## rhombohedral SnZnMg<sub>3</sub>SiO<sub>8</sub> (R3m, #160)
PBEsol results
electron effective mass m*: 0.30 m₀

## gamma-TiCu (P4/nmm), (100) surface, 7.8 Å film
RPBE results
workfunction: 3.39 eV

## tetragonal Pb<sub>5</sub>SnLa<sub>8</sub> (I-4, #82)
WC results
atomic volume: 33.5 Å^3/atom

## tetragonal SiSn (I-4m2, #119), point defect B<sub>Si</sub> (next to 4 Si), B doping level: 16.7%
PBE results
DOS within ~0.4 eV of E<sub>F</sub>: 0.219 states/eV per atom

## MnP-type rhodium monogermanide, (1 0 0) facet, film thickness 5.7 Å
PBE results
theoretical electronic band gap: 0.00 eV
observed: bulk RhGe (Pnma): band gap = 0 eV (a metal, no gap)

## tetragonal In<sub>2</sub>AsSb (P-4m2, #115), neutral point defect Va<sub>As</sub>, 32-atom supercell, referenced to the pure elements
PET-MAD-S 1.6+D3(BJ) (machine-learned potential) results
E<sub>form</sub>: 2.61 eV

## trigonal Al<sub>4</sub>Te<sub>2</sub>SeS (P3m1, #156)
PBE+D3(BJ) results
E<sub>f</sub>: -0.48 eV/atom

## CoPd (P-3m1), (10-10) surface, 6.8 Å film
vdW-DF2 results
DOS within ~0.2 eV of E<sub>F</sub>: 1.042 states/eV per atom
spin polarization around the Fermi energy: -69.54 %
largest single-site spin moment (m<sub>max</sub>): 1.915 μ_B

## WSBr (F-43m), V substituting for W, 1 in 8
PBE results
remark: doubtful
net spin magnetisation per cell: 1 μ_B
largest single-site spin moment (m<sub>max</sub>): 0.532 μ_B

## tetragonal SnHf<sub>2</sub>SiO<sub>8</sub> (I-4m2, #119), neutral point defect Sn<sub>Hf</sub> (4-fold site), 48-atom supercell, referenced to the pure elements
PBE results
remark: doubtful
E<sub>form</sub>: 5.99 eV

## m-hafnium(IV) oxide, neutral point defect Va<sub>O</sub> (4-fold site), 24-atom simulation cell, Hf-rich chemical potentials
r2SCAN+D3(BJ) results
remark: doubtful: it includes the strain energy of another functional's geometry
E<sub>form</sub>: 1.10 eV

## orthorhombic FeSeS (Pmn2<sub>1</sub>, #31)
MACE-MPA-0 (machine-learned potential) results
E<sub>f</sub>: -0.40 eV/atom

## trigonal CV<sub>2</sub> (P-3m1, #164), (10-10) facet, film thickness 12.4 Å
PBE results
remark: doubtful: it includes the strain energy of another functional's geometry
specific surface energy: 3.23 J/m²

## AlN (F-43m), (110) surface, 6.2 Å film
PBE results
electron affinity (EA): 3.30 eV
observed: AlN (phase not stated): electron affinity = 1.9 eV (clean surface, approximate)

## monoclinic Mo<sub>3</sub>WSSe<sub>7</sub> (Cm, #8), 2D sheet, 1-layer-thick film
PBE+D3(BJ) results
remark: doubtful
electron affinity (EA): 3.85 eV

## C14 zirconium dialuminide (P6<sub>3</sub>/mmc, #194), neutral point defect Va<sub>Zr</sub>, 36-atom simulation cell, Al-rich chemical potentials
PBEsol results
E<sub>form</sub>: 1.51 eV

## trigonal CrWS<sub>2</sub>Se<sub>2</sub> (P3m1, #156), point defect N<sub>S</sub> (next to 3 Cr), site fraction 1/8
PBE results
remark: doubtful: it includes the strain energy of another functional's geometry
substitution energy: 1.67 eV

## tetragonal TiZrSr<sub>2</sub>O<sub>6</sub> (I4/m, #87)
PBEsol results
E<sub>f</sub>: -3.31 eV/atom

## monoclinic TiHfGeSi<sub>3</sub> (C2, #5), (1 0 0) facet, film thickness 8.6 Å
PBEsol results
mean NN distance: 2.560 angstrom
extent of the slab's atomic coordinates along the surface normal: 6.457 angstrom
smallest interatomic separation: 2.484 angstrom

## WMg, film with its surfaces parallel to the (100) planes, approximately 12 Å thick
PBEsol results
workfunction: 3.67 eV

## NaCl-type holmium monosulfide, (1 1 0) facet, film thickness 3.9 Å
revPBE results
spin polarization around the Fermi energy: 59.08 %
largest single-site spin moment (m<sub>max</sub>): 4.784 μ_B

## rhombohedral SrBa<sub>2</sub>P<sub>2</sub>O<sub>8</sub> (R-3m, #166), neutral point defect He<sub>i</sub>, 26-atom supercell, referenced to the pure elements
SCAN results
remark: doubtful: it includes the strain energy of another functional's geometry
E<sub>form</sub>: 1.15 eV

## rhombohedral AlGaO<sub>3</sub> (R3m, #160), (11-20) facet, film thickness 10.8 Å
TPSS results
remark: doubtful: it includes the strain energy of another functional's geometry
specific surface energy: 1.41 J/m²

## orthorhombic SnGe (Fmmm, #69), (1 0 0) facet, film thickness 8.2 Å
MS2 results
workfunction: 4.30 eV

## ZnI2 (P42/nmc)
rVV10 results
atomic volume: 36.3 Å^3/atom

## monoclinic Al<sub>7</sub>Cu (P2/m, #10), neutral point defect Va<sub>Al</sub> (site 1 of 5), 32-atom simulation cell, Cu-rich chemical potentials
PBE results
remark: doubtful: it includes the strain energy of another functional's geometry
E<sub>form</sub>: 0.52 eV

## trigonal ZrHfN<sub>2</sub> (P-3m1, #164), neutral point defect Va<sub>N</sub> (next to 3 Hf and 3 Zr), 32-atom supercell
r2SCAN results
DOS within ~0.4 eV of E<sub>F</sub>: 0.295 states/eV per atom

## monoclinic W<sub>2</sub>Ta<sub>2</sub>Ge<sub>3</sub>Si<sub>5</sub> (Pm, #6), point defect Al<sub>Si</sub> (site 4 of 5), Al doping level: 20%
r2SCAN results
a: 4.705 angstrom
unit-cell parameter b: 4.649 angstrom
c-axis length: 8.097 angstrom
average distance from the impurity site to the 10 nearest atoms: 2.715 angstrom
change in average atomic volume: 1.489 %

## monoclinic TiHf<sub>2</sub>Si<sub>3</sub>O<sub>12</sub> (P2, #3)
MACE-MPA-0 (machine-learned potential) results
atomic volume: 16.0 Å^3/atom

## CaF2-type cobalt disilicide, (3 1 1) facet, film thickness 4.8 Å
PBEsol results
specific surface energy: 2.27 J/m²

## monoclinic NiPdSi<sub>2</sub> (P2<sub>1</sub>, #4), (0 0 1) facet, film thickness 13.9 Å
PBEsol results
mean NN distance: 2.394 angstrom
extent of the slab's atomic coordinates along the surface normal: 12.17 angstrom
smallest interatomic separation: 2.344 angstrom

## tetragonal hafnium zirconate (P-4m2, #115), neutral point defect Va<sub>Zr</sub>, 24-atom supercell
PBE0@PBE results
theoretical widest gap in the density of states around E<sub>F</sub>: 3.217 eV
theoretical occupied-unoccupied gap: 2.220 eV
net spin magnetisation per cell: 4 μ_B
largest single-site spin moment (m<sub>max</sub>): 0.407 μ_B